1. Ga₂TeSe [P6₃mc]: HSE calculated energy band gap 1.24 eV [measured: GaTe0.5Se0.5 (alloy, monoclinic, C2/m): band gap 1.8 eV (nanostructure, photoluminescence)]
2. V₉N₄ [R3̄m]: r²SCAN calculated energy band gap 0.00 eV
3. CuSb₃₁O₄₈ [P1]: r2SCANh calculated energy band gap 1.33 eV
4. Ni₂GaSi₃ [P4̄m2]: r²SCAN calculated energy band gap 0.00 eV
5. BiHfS₃Cl [Pnma]: HSE calculated energy band gap 2.31 eV
6. Y₁₂Ga₃O₅ [Ia3̄d]: r²SCAN calculated energy band gap 0.00 eV
7. Ba₃Sr₃Bi₂N₂ [P6₃/mmc]: HSE06 with spin-orbit coupling calculated energy band gap 0.95 eV
8. TlZn8Te6Se3 [P1], start: r²SCAN: GW (G0W0@r2SCAN) calculated energy band gap 1.02 eV
9. Be4Se3S [Pmn21]: r²SCAN calculated energy band gap 3.76 eV
10. La₂MgSiN₄ [P2₁/m]: HSE calculated energy band gap 2.02 eV
11. rubidium hexatitanate (Rb₂Ti₆O₁₃) [C2/m]: DD-r2SCANH with spin-orbit coupling calculated energy band gap 5.01 eV
12. Rb₂Sn₂O₃ [I2₁3]: HSE calculated energy band gap 2.04 eV
13. YTa3O9 [Pmc21]: HSE calculated energy band gap 4.70 eV
14. LiIn₄Al₃As₆Te₂ [P4̄]: r2SCAN+rVV10 calculated energy band gap 1.17 eV
15. Pa2N3F [P42/mcm]: SCAN calculated energy band gap 1.70 eV
16. CeIn(BO₃)₂ [R3̄]: HSE calculated energy band gap 3.89 eV
17. Se2S7 [C2]: HSE calculated energy band gap 2.98 eV
18. Cu₃Ge₂Nb₂O₁₂ [Pn3̄]: r2SCANh calculated energy band gap 2.99 eV
19. LiAlSi₇C₈ [Cm]: HSE calculated energy band gap 3.28 eV
20. Ba6CaNi2W3O18 [I4/m]: HSE calculated energy band gap 4.47 eV
21. LuYO₃ [P6₃/mmc]: r2SCAN+rVV10 calculated energy band gap 3.59 eV
22. MgNi₂O₄ [I4₁/amd]: r2SCAN+U calculated energy band gap 0.24 eV
23. NbSb₂O₅Cl [P1̄]: r2SCAN+D4 calculated energy band gap 2.24 eV
24. Mg₂Pd₂PtBi [P4/nmm]: r²SCAN calculated energy band gap 0.00 eV